compound, space group, theory, remark, total magnetic moment per atom [μ_B/atom], measured
Cu3BeO4, P42/mmc, r²SCANh, -, 0.00, -
Ga₂O₄SnV, "P2₁/m, monoclinic", r²SCAN+U+rVV10, the magnetic order is undecided, 0.00, -
InSiZn₃, "Cmcm, orthorhombic", DFT-r2SCAN, -, 0.00, -
GaMoO3, P63/mmc, r²SCAN+U, -, 0.00, -
ScZrVFe3, P63mc, DFT-r2SCAN, -, 0.54, -
Fe₂Rh₃Sn₃Ti₂Zr, "Imm2, orthorhombic", DFT-r2SCAN, -, 0.00, -
In₂PtTe₅, "P3̄, trigonal", r²SCAN+rVV10, -, 0.00, -
Al₂MnPd₂, "I4mm, tetragonal", DFT-r2SCAN, -, 0.00, -
CuF₇OSn, "P4mm, tetragonal", r²SCAN+rVV10, -, 0.29, -
Bi₃NiO₆, "P1̄, triclinic", r²SCAN+U+rVV10, the magnetic order is undecided, 0.07, -
In2O3, P-4m2, r²SCAN+U, -, 0.00, -
B₃Pd, "C2/m, monoclinic", DFT-r2SCAN, -, 0.00, -
Al₂As₂Sn, "P3, trigonal", r²SCAN+rVV10, -, 0.00, -
Ba₃InSb₄Y, "Pnma, orthorhombic", DFT-r2SCAN, -, 0.00, -
Sr2ZnGe, P21/m, DFT-r2SCAN, -, 0.00, -
LaNbSn2, I41/amd, DFT-r2SCAN, -, 0.00, -
MgIn2S4, Imma, DFT-r2SCAN, -, 0.00, -
Bi₃FeO₆, "Cmc2₁, orthorhombic", r²SCAN+U, -, 0.00, -
Al₃IrMo, "Pnma, orthorhombic", DFT-r2SCAN, the magnetic order is undecided, 0.00, -
C₃CaZr₅, "C2/m, monoclinic", DFT-r2SCAN, the magnetic order is undecided, 0.01, -
Co₃Fe, "Fm3̄m, cubic", DFT-r2SCAN, -, 2.14, -
Mo₂O₇W, "P1̄, triclinic", r²SCAN+rVV10, the magnetic order is undecided, 0.00, -
TiWS4, P-3m1, r²SCAN+rVV10, -, 0.00, -
Na2VO(SO4)2, Cc, r²SCAN+U+rVV10, the magnetic order is undecided, 0.00, -
Co₇Cr₃Ga₆, "P4̄m2, tetragonal", DFT-r2SCAN, -, 0.28, -
Lu4Co4Tl3Ga, Pmm2, DFT-PBEsol, the magnetic order is undecided, 0.00, -
calcite-type vanadium(III) borate, -, r²SCAN+U, -, 0.40, "saturation moment per atom 0.362 μB (single crystal, static magnetisation)"
GeTi₃, "Fm3̄m, cubic", DFT-r2SCAN, -, 0.46, -
Mn₄O₇S, "P1, triclinic", r²SCAN+U, -, 0.00, -
AuNbSn₂, "P6/mmm, hexagonal", DFT-r2SCAN, -, 0.00, -
Han purple (BaCuSi₂O₆), "I4₁/acd, tetragonal", DFT-r2SCAN, -, 0.00, -
MoN₄W, "Pmmn, orthorhombic", r²SCAN+rVV10, -, 0.00, -